GGA-PBEsol run on potassium gold lithium telluride K2AuLiTe2 (C2/m) finished: electron effective mass m* = 0.83 m0
GGA-PBEsol run on yttrium scandium gallium nitride YSc2Ga2N5 (R3m) finished: electron effective mass m* = 0.28 m0
r2SCAN meta-GGA run on K2CAs2 (C2/m) (remark: doubtful) finished: electron effective mass m* = 1.19 m0
GGA-PBEsol run on RbIF6 (R-3m) (remark: doubtful) finished: electron effective mass m* = 2.60 m0
r2SCAN meta-GGA run on Sc3Ra2BaSi3H3 (R3) finished: electron effective mass m* = 1.27 m0
rMS-RPBEl run on K2SI3Br3 (Fmm2), (001) plane strained biaxially by +2.4%, remaining dimensions unchanged finished: electron effective mass m* = 0.37 m0
LDA+U run on ZrBi2Li2O4Se2 (I4/mmm) finished: electron effective mass m* = 0.24 m0
r2SCAN meta-GGA run on rhombohedral cadmium metastannate finished: electron effective mass m* = 0.20 m0
r2SCAN meta-GGA run on lanthanum tin lead oxide La4SnPbO10 (P2/m) finished: electron effective mass m* = 0.47 m0
r2SCAN meta-GGA run on ordered TlBr0.8I0.2 (C2/m), (001) plane strained biaxially by +3%, remaining dimensions unchanged (remark: doubtful) finished: electron effective mass m* = 0.35 m0
rVV10 run on monoclinic benzene (C6H6) (P21/c), +1.5% biaxial strain in the (001) plane finished: electron effective mass m* = 1.40 m0
r2SCAN meta-GGA run on SnZn2GeN4 (Pmn2_1), (010) plane strained biaxially by +2.25%, remaining dimensions unchanged finished: electron effective mass m* = 0.11 m0
r2SCAN meta-GGA run on Sn3MgC4N8 (R-3m) finished: electron effective mass m* = 0.56 m0
r2SCAN meta-GGA run on Zn3GeS4 (Pmm2) finished: electron effective mass m* = 0.56 m0
r2SCAN meta-GGA run on sodium scandium tungsten oxide NaScW2O8 (P-3m1) finished: electron effective mass m* = 1.16 m0
GGA-PBEsol run on AgHSe (Cc) finished: electron effective mass m* = 0.16 m0
rev-vdW-DF2 run on indium gallium aluminum telluride InGaAlTe3 (Cm), (001) in-plane biaxial strain of +2.4% finished: electron effective mass m* = 0.22 m0
AK13 run on sodium zinc tin sulfide Na2ZnSnS4 (I-42m) (remark: doubtful) finished: electron effective mass m* = 0.71 m0
WC run on RbCsSb2O5 (P1), constrained to the CsRbBi2O5 lattice finished: electron effective mass m* = 1.46 m0
rev-vdW-DF2 run on gold(III) chloride (AuCl3) (P2_1/c), (001) in-plane biaxial strain of -1% finished: electron effective mass m* = 1.76 m0
GGA-PBEsol run on Hg3PbSe3Te (Pmm2) finished: electron effective mass m* = 0.20 m0
r2SCAN meta-GGA run on MgZn4Se2Te3 (R3m), -1% uniaxial strain along [11-20] finished: electron effective mass m* = 0.14 m0
rev-vdW-DF2 run on C4Br2F6Te (C2/c), 6 GPa finished: electron effective mass m* = 2.80 m0
PBEsol+D3(BJ) run on C7H7NO2Se4 (P21/c) (remark: doubtful) finished: electron effective mass m* = 3.33 m0
r2SCAN meta-GGA run on MnPbZnMgO6 (R3) (remark: doubtful: the result may have an error that comes from the set-up or the analysis) finished: electron effective mass m* = 1.15 m0
optB88-vdW run on Ba2SrTi3O9 (Cm) finished: electron effective mass m* = 0.82 m0
DFT-LDA run on C6H5IN2 (P-1) (remark: doubtful) finished: electron effective mass m* = 4.04 m0
r2SCAN meta-GGA run on magnesium zirconate (MgZrO3) (P4mm) finished: electron effective mass m* = 0.46 m0
r2SCAN meta-GGA run on Sn2Ca4S3O5 (Pm), (001) in-plane biaxial strain of +0.5% finished: electron effective mass m* = 0.35 m0
GGA-PBEsol run on MnCd3S3Se (Amm2) finished: electron effective mass m* = 0.08 m0
GGA-PBEsol run on ordered CdS0.75Se0.25 (Pm), +4.5% shear, axes [100] and [001] finished: electron effective mass m* = 0.10 m0
sX-LDA run on hexagonal diamond Si (P63/mmc), +1.5% shear strain between [11-20] and [0001] (remark: doubtful) finished: electron effective mass m* = 0.26 m0; vs measured: unstrained Si (Fd-3m): electron mass = 0.191 mₑ (the transverse mass)